At the DFT-PBE level, Cu3Au-type NbIr3 shows a theoretical density of 18.44 g cm⁻³, a mean nearest-neighbour distance of 2.773 Å, a length of lattice vector a of 3.921 Å and an average Ir-site bond length (12 nearest neighbors) of 2.773 Å. In experiments on NbIr3 (Pm-3m), the density is 18.8 g/cm³ (L12) and a = 3.893 Å (diffraction).
At the DFT-PBEsol level, NbMo3 (P-1) shows a theoretical density of 10.01 g cm⁻³, a mean nearest-neighbour distance of 2.719 Å, a length of lattice vector a of 5.245 Å, a unit-cell edge length b of 5.248 Å and a length of lattice vector c of 5.463 Å.
At the DFT-PBEsol level, NaBiSeTe (R3m) shows a theoretical density of 6.245 g cm⁻³, a mean nearest-neighbour distance of 3.009 Å, a length of lattice vector a of 4.298 Å, a length of lattice vector c of 21.86 Å and an average Bi-site bond length (6 nearest neighbors) of 3.032 Å.
At the DFT-PBE level, PbGeO4 (#65) shows a theoretical density of 7.919 g cm⁻³, a mean nearest-neighbour distance of 1.963 Å, a length of lattice vector a of 6.676 Å, a unit-cell edge length b of 6.823 Å, a length of lattice vector c of 3.166 Å and an average Pb-site bond length (6 nearest neighbors) of 2.169 Å.
According to DFT-PBE, Ga4As2NSb (Pm) has a theoretical density of 5.418 g cm⁻³, a mean nearest-neighbour distance of 2.265 Å, a length of lattice vector a of 5.526 Å, a unit-cell edge length b of 3.925 Å, a length of lattice vector c of 7.976 Å and an angle β between the conventional lattice vectors a and c of 90.41 degrees.
At the DFT-PBEsol level, PtAgCu2 (#160) shows a theoretical density of 12.99 g cm⁻³, a mean nearest-neighbour distance of 2.572 Å, a length of lattice vector a of 2.712 Å, a length of lattice vector c of 25.89 Å and an average Pt-site bond length (12 nearest neighbors) of 2.730 Å.
According to DFT-PBEsol, rocksalt lanthanum monophosphide has a theoretical density of 5.280 g cm⁻³, a mean nearest-neighbour distance of 2.989 Å, a length of lattice vector a of 5.979 Å and an average P-site bond length (6 nearest neighbors) of 2.989 Å. In experiments on LaP (Fm-3m), the density is 5.157 g/cm³ (X-ray) and a = 6.01 Å (rock-salt).
At the DFT-r2SCAN level, Rb2NaScF6 (#225) shows a theoretical density of 3.731 g cm⁻³, a mean nearest-neighbour distance of 2.248 Å, a length of lattice vector a of 8.564 Å and an average Na-site bond length (6 nearest neighbors) of 2.259 Å. When it is measured, a = 8.61 Å (powder X-ray diffraction).